Calculated properties

compound & symmetry & system & measured & theory & remark & result \\
\hline
orthorhombic B7 Mg1 & Imma, no. 74 & Ge dopant on a B site ($\mathrm{Ge_{B}}$) (site 5 of 5), 1/56 substitution & undoped B7 Mg1 (Imma): band gap = 1.9 eV (single crystal, UV-vis spectroscopy) & HSE & doubtful: the cell isn't fully relaxed & computed widest gap near the Fermi level 1.865 eV; computed gap between filled and empty levels 0.000 eV \\
kesterite Cu$_{2}$ZnGeTe$_{4}$ & - & Zr dopant on a Zn site ($\mathrm{Zr_{Zn}}$), 1/4 substitution & - & HSE & doubtful: the moment doesn't fit the electron count, so bands are partly filled on this k-mesh & computed widest gap near the Fermi level 0.389 eV; computed gap between filled and empty levels 0.000 eV; net spin moment of the cell 0.750 μB; largest spin moment on one atom 0.436 μB \\